Simulation summary

Compound & Symmetry & experimental value & Method & Energy of formation [eV/atom] \\
\hline
Ba2V4Te3O18 & #15 & - & r2SCAN0 & -2.3 \\
rhombohedral tetraboron carbide & #166 & formation enthalpy -72 kJ/mol & HSEsol & 0.0 \\
1:2 ordered perovskite barium magnesium tantalum oxide & - & - & r2SCAN+rVV10, corrected for spin-orbit coupling & -3.4 \\
anatase TiO2 & I41/amd & formation enthalpy -939.7 kJ/mol (anatase, 298 K) & vdW-DF-cx & -3.2 \\
KSb & #14 & formation enthalpy -82.42 kJ/mol (298.15 K, National Bureau of Standards selected value) & optB86b-vdW & -0.5 \\
Heusler Co2TiAl & #225 & formation enthalpy -220 kJ/mol (powder, 298 K, high-temperature direct synthesis calorimetry) & revTPSS & -0.6 \\
tetragonal CsPb2Br5 & - & - & r2SCAN & -1.3 \\
CsInCl3 & I4/m & - & vdW-DF3-opt2 & -1.7 \\
iron(III) selenite (Fe2(SeO3)3) & #176 & Fe2(SeO3)3 (phase not stated): formation enthalpy -1706.2 kJ/mol (298 K) & PBEsol & -0.9 \\
Li2Mo2O5(SeO3)2 & #31 & - & PBE & -1.6 \\
scheelite-type strontium molybdate(VI) & #88 & formation enthalpy -370 kcal/mol (298 K) & PBE0 & -2.6 \\
jalpaite (Ag3CuS2) & - & - & PBE0 & -0.2 \\